According to r²SCAN, CaY2Al9 in R-3m has a theoretical band gap of 0.00 eV.
At the r2SCAN-L level, Hf2RhCu3 in P4mm, No. 99 shows a theoretical band gap of 0.00 eV.
According to vdW-DF-C09, YAlO3 in P2_1/m, No. 11 has a theoretical band gap of 4.36 eV.
According to HSE06, InGaAl2P4 in Cm, No. 8 has a theoretical band gap of 2.24 eV.
According to HISS, CsAgAu2Se2 in C2/m has a theoretical band gap of 2.52 eV.
At the LDA level, Zn4SnSiO8 in I-4, No. 82 shows a theoretical band gap of 1.73 eV.
At the HISS level, Hf4AgSnN2 in P-6m2 shows a theoretical band gap of 0.00 eV.
At the GLLB-SC level, Ga2SiTe in I-42d, No. 122 shows a theoretical band gap of 1.44 eV.
According to LDA, In2O3 in Pbcn, No. 60 (+3% biaxial strain parallel to (010), zero out-of-plane strain) has a theoretical band gap of 0.58 eV. Experimentally, unstrained In2O3 (Ia-3) has a band gap of 2.61 eV.
According to TASK, Ba2SrCaSe4 in P2/m, No. 10 has a theoretical band gap of 3.42 eV.
According to HSE06, BaRuAs in P4/nmm (+2% biaxial strain in the (001) plane) has a theoretical band gap of 0.00 eV.
At the rSCAN level, LiNbPtZn in F-43m, No. 216 shows a theoretical band gap of 0.54 eV.
According to HSE12s, Sr2GaO4 in I4/mmm (on the lattice of Sr2AlO4) has a theoretical band gap of 0.00 eV.
At the PBEsol level, NbFeSb in F-43m (-3% biaxial strain in the (001) plane, other dimensions held) shows a theoretical band gap of 0.47 eV. As measured, unstrained NbFeSb (F-43m) has a band gap of 0.51 eV (at an unstated temperature, from high-temperature transport measurements).
According to HSE06, RbKNaTiOF5 in Imm2, No. 44 has a theoretical band gap of 6.22 eV.
At the CAM-B3LYP level, RbLiMgS2 in I-4m2, No. 119 (in the CsLiMgS2 lattice) shows a theoretical band gap of 6.95 eV.
According to rVV10, Al3InO4Cl4 in Fmm2 has a theoretical band gap of 3.76 eV.
At the r²SCAN level, CoCu in Pm-3m, No. 221 shows a theoretical band gap of 0.00 eV.
According to GW (G₀W₀@PBEsol), Ba2TlInBr5Cl in P1 (on the lattice of Sr2TlInBr5Cl) has a theoretical band gap of 4.78 eV.
According to MS0, TiV3In2C2 in P3m1 has a theoretical band gap of 0.00 eV.
According to DSH, GaAl3P2Sb2 in P-4m2, No. 115 (-1% strain applied along the [001] axis) has a theoretical band gap of 1.55 eV.
At the r2SCAN+rVV10 level, WRu2Ni in P4/mmm, No. 123 (+1% strain applied along the [001] axis) shows a theoretical band gap of 0.00 eV.
According to HISS, Cu2CdPbS2Se2 in Fmm2 (remark: doubtful) has a theoretical band gap of 0.65 eV.
At the HSE06 level, BaMg2O3 in Immm shows a theoretical band gap of 4.73 eV.
According to r²SCAN, Zn2GeSiSbP3 in P1 (on the lattice of Zn2SnSiSbP3) has a theoretical band gap of 0.91 eV.
According to BEEF-vdW, MnNi2 in C2/m, No. 12 (remark: not the ground state) has a theoretical band gap of 0.00 eV.
At the HSE06 level, Mg3NSb in Pm-3m shows a theoretical band gap of 1.39 eV. In the lab, Mg3NSb (Pm-3m) shows a smallest direct gap of 1.3 eV (film, 295 K, optical absorption onset).
According to LDA+SOC, ZrMoSe3Te in P3m1, No. 156 has a theoretical band gap of 0.00 eV.
According to HSE06+D3(BJ), GaTe in R-3m, No. 166 has a theoretical band gap of 0.51 eV. Measurements on GaTe (layered, C2/m) find a band gap of 1.8 eV (0 K).
According to rVV10, NaSnBr3 in Cmc2_1, No. 36 ((010) in-plane biaxial strain of +0.5%) has a theoretical band gap of 2.18 eV.
At the HISS level, BaCaAu2P2 in P-3m1 shows a theoretical band gap of 0.00 eV.
According to r2SCAN0, HfPbO4 in P-42_1m, No. 113 has a theoretical band gap of 3.46 eV.